First-principles data

MACE-MPA-0 (machine-learned potential) predicts that Cu3In3Sb2 (Pmm2) (remark: without LO-TO splitting) has a highest phonon wavenumber at q = 0 (without LO–TO splitting) of 183 cm⁻¹.
r²SCAN gives SnWO5 (I4mm) a calculated band-gap energy of 2.66 eV.
PBE+U gives Sr3MnRuO6 (R-3c) a net magnetization of 0.27 μB/atom.
r²SCAN predicts that F6 Mn1 Na1 V1 (P4_2nm) has a mass density of 3.535 g/cm³, an avg. NN distance rNN of 1.992 Å, a lattice parameter along the a axis of 4.848 Å, a lattice parameter c of 9.708 Å and an average Na-site bond length (6 nearest neighbors) of 2.234 Å.
PBEsol gives CdSnO3 (R32) (-1.6% biaxial strain in the (11-20) plane) a cell volume per atom of 12.8 Å3/atom.
PBE gives a nanosheet of Pt1 S2 Se2 Zr1 (+3.2% biaxial strain in its plane) an energy difference ΔE with respect to the unstrained lattice of 17.77 meV atom⁻¹ and an average in-plane stress (tensile positive) of 2.243 N/m.
PBE predicts that Au3 S2 Ta1 Te2 (Cmm2) (-2.4% biaxial strain in the (010) plane, other dimensions held) has a calculated Eg^dir of 1.175 eV.
SCAN predicts that Pb2TiTaO6 (P4/mmm) (+0.8% uniaxial strain along [110]) (remark: doubtful) has a maximum site-projected spin moment of 0.530 μB.
SevenNet-l3i5 (machine-learned potential) gives AuGaTe2 (P4/mmm) (P4/mmm order with 50% unlike pairs) a compression modulus of 57 GPa.
r²SCAN predicts that Ti3Co3Ge2Si (P-62m) has a net magnetization of 0.12 μB/atom.
LDA predicts that In3GaSe4 (I-42m) has a formation energy from the elements of -0.43 eV atom⁻¹.
MACE-MPA-0 (machine-learned potential) gives O5 Ta1 V1 (Pm) (at 4.5 GPa) a cell volume per atom of 12.6 Å3/atom. When O5 Ta1 V1 (Pnma) at ambient pressure is measured, the volume is 16.19 Å³/atom (diffraction).